Computed values

* ordered In$_{0.375}$Al$_{0.625}$N [No. 156], +3% uniaxial deformation along [0001]: DFT-PBEsol mean ε$_{trans}$ -0.695 %
* RuCuAl2 [P4/mmm]: DFT-PBEsol density of states within about 0.2 eV of the Fermi energy 0.302 states/eV per atom, average Fermi velocity 6.543 10⁵ m/s, Voigt–Reuss–Hill shear modulus 91.43 GPa, E$_{Hill}$ 232.2 GPa, c$_{11}$ 260.2 GPa, c$_{12}$ 126.0 GPa
* NaLaHf$_2$O$_6$ (sodium lanthanum hafnium oxide) [No. 123]: DFT-r2SCAN formation enthalpy -3.49 eV atom⁻¹
* KNO$_3$ phase IV, biaxial ε$_∥$ = +1%, (001) plane: DFT (LDA) cell volume per atom 13.9 Å3/atom [experimental value: unstrained KNO3 (Pnma): volume 15.96 Å³/atom (298 K, diffraction)]
* CsCl-type MgPd [No. 221], +1% uniaxial deformation along [001]: LAK (remark: doubtful) average Fermi velocity 6.417 10⁵ m/s
* ZrFePd intermetallic [No. 74]: PET-OMat-S (machine-learned potential) Voigt–Reuss–Hill shear modulus 51.60 GPa, E$_{Hill}$ 137.4 GPa, Poisson's ratio (Hill) 0.331, polycrystalline longitudinal sound velocity 4.866 km s⁻¹, transverse wave speed c$_T$ in a polycrystalline solid 2.445 km s⁻¹, elastic Debye temperature θ$_D$ 322.3 K
* ordered CdS$_{0.5}$Te$_{0.5}$ [No. 160], uniaxial [1$\bar{1}$00] strain of +3%, laterally clamped: DFT-PBEsol theoretical energy band gap 0.00 eV
* ordered NaSbTe$_{0.5}$Se$_{1.5}$ [No. 6], biaxial ε$_∥$ = -2%, (001) plane: DFT-PBEsol theoretical energy band gap 0.70 eV
* ordered Ba$_{0.5}$Sr$_{0.5}$RuO$_3$ [No. 51], ordered Pmma structure with 33% unlike-atom pairs: DFT-PBE magnetic moment 0.34 Bohr magnetons per atom
* NaLaTi$_2$O$_6$ (sodium lanthanum titanium oxide) [No. 121]: DFT-PBE formation enthalpy -3.03 eV atom⁻¹
* MoTiS$_4$ (molybdenum titanium sulfide) [No. 65]: DFT-r2SCAN density of states within about 0.2 eV of the Fermi energy 0.700 states/eV per atom
* half-Heusler TiFeTe: DFT-PBE cell volume per atom 16.9 Å3/atom
* ScZn4 [I4/mmm]: DFT (LDA) lowest optical phonon frequency at Γ (imaginary shown as negative) -27.83 cm^-1
* Ba$_3$ZrTi$_2$O$_9$ (barium zirconium titanium oxide) [No. 123]: rigid-ion Morse (force field) cell volume per atom 13.5 Å3/atom
* InAlO3 [R32], -0.5% biaxial strain in the (0001) plane: PBE+D3(BJ) electron effective mass 0.27 m_0
* ordered Hf$_{0.5}$Zr$_{0.5}$O$_2$ [No. 115], biaxial ε$_∥$ = -2%, (001) plane: WC theoretical lowest direct bandgap 4.356 eV
* CuMn7C2 [P4/mmm]: DFT (LDA) (remark: doubtful) cell volume per atom 10.1 Å3/atom
* In4AlPAs4 [Cm], -1% biaxial strain in the (010) plane: mBJ theoretical lowest direct bandgap 1.165 eV
* zinc-blende BP [No. 216], biaxial ε$_∥$ = +2.25%, (001) plane: DFT-PBE mass per unit volume 2.849 g/cm^3, average distance from each atom to its closest neighbor 1.993 angstrom, shortest B–X distance (X in the first shell) 1.993 angstrom, longest B–neighbour distance in the first coordination sphere 1.993 angstrom, strain component in the direction normal to (001) -0.970 % [experimental value: unstrained BP (cubic, F-43m): density 2.97 g/cm³]
* PbGe$_9$ (lead germanide) [No. 44], -3% uniaxial deformation along [100]: DFT-PBE a-axis lattice constant 4.030 angstrom, lattice parameter b 20.91 angstrom, cell length c 5.981 angstrom, mass per unit volume 5.673 g/cm^3, average distance from each atom to its closest neighbor 2.516 angstrom, shortest Pb–X distance (X in the first shell) 2.698 angstrom
* W4GeSi7 [Amm2], at 8 GPa: DFT-PBEsol density of states within about 0.4 eV of the Fermi energy 0.127 states/eV per atom
* YTaO$_4$ (yttrium tantalum oxide) [No. 115]: DFT-r2SCAN (remark: doubtful) electron effective mass 0.74 m_0
* wurtzite GaP: GW (G0W0@PBE) theoretical energy band gap 2.14 eV [experimental value: GaP (P63mc): band gap 2.19 eV (nanostructure, film, 10 K, photoluminescence excitation)]
* Bi1 Sb3 Se6, free-standing 2D crystal: DFT-PBE (remark: doubtful) reciprocal of the direction-averaged inverse hole effective mass 1.300 m_0
* Cr$_3$MnTe$_4$ (chromium manganese telluride) [No. 10]: DFT-PBEsol magnetic moment 1.80 Bohr magnetons per atom
* ordered Ge$_{0.375}$Si$_{0.625}$ [No. 156], sheared by +1.12% between the [1$\bar{1}$00] and [0001] axes: DFT-PBEsol strain energy 0.366 meV/atom, tangential stress 0.497 GPa
* HfSnO$_4$ (hafnium tin oxide) [No. 65]: HSE06@PBE theoretical energy band gap 3.89 eV
* Ge2 Hf1 Nb1 Si2 [No. 5]: MACE-MPA-0 (machine-learned potential) cell volume per atom 16.2 Å3/atom
* ScTaO$_4$ (scandium tantalum oxide) [No. 115]: DFT-HSE06 theoretical energy band gap 4.05 eV
* S3 Se1 Ti1 W1 [No. 156]: DFT-PBE density of states within about 0.2 eV of the Fermi energy 0.278 states/eV per atom
* 4H-Cu, +1.5% uniaxial deformation along [11$\bar{2}$0]: GFN1-xTB (tight binding) (remark: without LO-TO splitting) highest-frequency Γ mode without LO–TO splitting 149 cm^-1
* rhombohedral TiBiFe2O6 [R3]: CHGNet 0.3.0 (machine-learned potential) Voigt–Reuss–Hill shear modulus 34.09 GPa, E$_{Hill}$ 92.73 GPa, c$_{11}$ 187.1 GPa, c$_{12}$ 108.7 GPa, c$_{13}$ 78.51 GPa, c$_{33}$ 125.3 GPa